Within MACE-MPA-0 (machine-learned potential), PbHg3Te4 [P-43m] is found to have a B_0 of 35 GPa.
Within HSE06+D3, monoclinic ferrocene (C10H10Fe) (at 4 GPa) is found to have a maximum distance from Fe to its first-shell neighbors of 2.036 Å and a volume strain ε_V of -18.16 %.
As measured, CS2 (Cmce) at ambient pressure has a highest zone-centre phonon of 1530 cm⁻¹ (ATR infrared). carbon disulphide [P42/mnm] (at 0.5 GPa) was studied in PET-OMAD-S+D3(BJ) (machine-learned potential) (remark: without LO-TO splitting), where its ω_max(Γ) equals 1515 cm^-1.
Within DFT (PBEsol), MnSeO4 [Cmcm] (-1.5% biaxial strain in the (001) plane) is found to have a magnetic moment of 0.83 Bohr magnetons per atom.
Nb2SSeTe2 [P3m1] (P3m1 order with 20% unlike pairs) was studied in r²SCAN+rVV10, where its D_calc equals 6.314 g/cm³, its average nearest-neighbor distance ⟨d_NN⟩ equals 2.624 Å, its lattice parameter a equals 3.551 Å and its unit-cell parameter c equals 53.18 Å.
Within GW (G0W0 from PBEsol), AgH4C2N3Se2 [P21/c] is found to have a computed E_g (direct) of 3.283 eV.
the strontium lanthanum iron oxide SrLaFe2O5 [P4/mmm] was studied in N12, where its electronic density of states near the Fermi level (within about 0.2 eV) equals 0.509 states/eV per atom, its spin polarisation in the vicinity of the Fermi level equals -30.86 % and its maximum atom-resolved spin moment equals 2.620 Bohr magnetons.
Within DFT (r2SCAN), Al8N3As4Sb [P3m1] is found to have a formation energy from the elements of -0.48 eV atom⁻¹.
MgCdCoAs2O8 [P1] (+1.6% biaxial strain in the (001) plane) was studied in DFT (PBEsol), where its maximum distance from Mg to its first-shell neighbors equals 2.147 Å and its (001) out-of-plane strain equals -0.930 %.
Within DFT (PBEsol), the Pd-Al compound Pd7Al [I4/mmm] (-1.6% biaxial strain in the (001) plane) is found to have an electronic density of states near the Fermi level (within about 0.2 eV) of 1.093 states/eV per atom and an average in-plane stress (tensile positive) of -3.219 GPa.
Within MACE-MPA-0 (machine-learned potential), SiAs2O7 [P63/m] is found to have a min. optical phonon freq. at Γ (imag. as negative) of -30.03 cm^-1.
Sn3SiO [Cmcm] was studied in DFT (PBEsol), where its electronic density of states near the Fermi level (within about 0.2 eV) equals 0.352 states/eV per atom.
Within OFR2, C3H5NSe2 [P-1] is found to have an orientationally averaged effective hole mass (harmonic average) of 1.648 m_0.
Ag2SnSiTe4 [P1] (+1.5% uniaxial strain along [010]) was studied in DFT (PBEsol), where its V/N equals 30.0 Å³/atom.
Within HSEsol, the Ti-W-Hf compound Ti2WHf3 [P4/mmm] is found to have a computed VBM–CBM gap of 0.00 eV.
Within rSCAN, the lanthanum iridium rhodium germanide La2Ir3RhGe4 [P-4m2] (at 5 GPa) is found to have a computed VBM–CBM gap of 0.00 eV.
Within PET-OMat-S (machine-learned potential), the platinum cadmium silicide Pt5CdSi [P4/mmm] is found to have a G_H of 52.20 GPa, an E_Hill of 143.2 GPa, a C11 of 234.1 GPa, a C12 of 176.0 GPa, a C13 of 152.2 GPa and a C33 of 241.5 GPa.
ZrMo2O8 [P-3m1] was studied in mTASK, where its computed E_g (direct) equals 4.394 eV.
HgIn2PbI3Cl [P1] (Cm order with 37% unlike pairs) was studied in DFT (r2SCAN), where its D_calc equals 5.788 g/cm³ and its average nearest-neighbor distance ⟨d_NN⟩ equals 3.112 Å.
the cesium scandium manganese iodide CsScMnI6 [P312] (+3% biaxial strain in the (0001) plane) was studied in DFT (r2SCAN), where its magnetic moment equals 0.56 Bohr magnetons per atom.
the Hf-Fe-Al compound HfFeAl5 [P4/mmm] (-3.6% biaxial strain in the (110) plane) was studied in DFT (r2SCAN) (remark: doubtful: the average over energy may be far from the value at the Fermi level itself, and can even change the other way), where its electronic density of states near the Fermi level (within about 0.2 eV) equals 0.345 states/eV per atom.
SrLaCuS3 [Cmcm] (+1.6% uniaxial strain along [010]) was studied in DFT (r2SCAN), where its maximum distance from La to its first-shell neighbors equals 2.884 Å and its strain averaged over the two transverse directions equals -0.398 %.
Within hybrid DFT (HSE06), the strontium magnesium germanide SrMg4Ge3 [P4/mmm] (remark: doubtful: it includes the strain energy of another functional's geometry) is found to have a formation energy from the elements of -0.43 eV atom⁻¹.
Within DFT (r2SCAN), the zirconium sulfide Zr2S3 [C2/m] (-1.5% uniaxial strain along [100]) is found to have a maximum distance from Zr to its first-shell neighbors of 2.633 Å and a strain averaged over the two transverse directions of 0.406 %.
Within r²SCAN+rVV10, the Co-Mn-Al compound Co2MnAl4 [I4mm] (remark: not the ground state; doubtful: it includes the strain energy of another functional's geometry) is found to have a formation energy from the elements of -0.13 eV atom⁻¹.
In experiments on Cu2SiTe3 (cubic or tetragonal), the density is 5.47 g/cm³ (300 K). Within hybrid DFT (HSE06), Cu2SiTe3 [Cc] is found to have a D_calc of 5.672 g/cm³, an average nearest-neighbor distance ⟨d_NN⟩ of 2.536 Å, a lattice parameter a of 7.246 Å, a unit-cell edge length b of 12.68 Å, a unit-cell parameter c of 7.234 Å and a conventional unit cell angle β of 108.6 deg.
Within DFT (PBEsol), the strontium vanadium molybdenum oxide SrV2MoO8 [C2/m] (remark: doubtful: it relaxed to a cell whose proportions differ from the given one's by over 8%) is found to have a V/N of 14.8 Å³/atom.
As measured, La3FeGaS7 (P63) has a volume of 22.52 Å³/atom (173 K, diffraction). Within DFT (PBEsol), the lanthanum iron gallium sulfide La3FeGaS7 [P63] (spins ferromagnetic) (remark: doubtful: the run may have ended in a false, metastable or unconverged electronic or spin state) is found to have a V/N of 21.3 Å³/atom.
Within WC, RbRhS2 [R-3m] is found to have a computed VBM–CBM gap of 0.92 eV.
the Ru-Ir-Co compound Ru2Ir9Co [P4/mmm] (-0.5% biaxial strain in the (100) plane) was studied in DFT (PBEsol), where its unit-cell parameter c equals 11.32 Å, its D_calc equals 20.30 g/cm³, its average nearest-neighbor distance ⟨d_NN⟩ equals 2.659 Å, its minimum first-shell distance around Co equals 2.650 Å, its maximum distance from Co to its first-shell neighbors equals 2.682 Å and its (100) out-of-plane strain equals 0.397 %.
Within DFT (PBEsol), the bismuth copper silver oxide Bi2CuAgO4 [P-6m2] (on the lattice of Y2CuAgO4) (remark: doubtful: the gap is so narrow that the bands may be inverted) is found to have an orientationally averaged effective hole mass (harmonic average) of 1.261 m_0.
1T-niobium disulphide (+1.2% uniaxial strain along [1-100]) was studied in r²SCAN+D3(BJ), where its V/N equals 19.3 Å³/atom.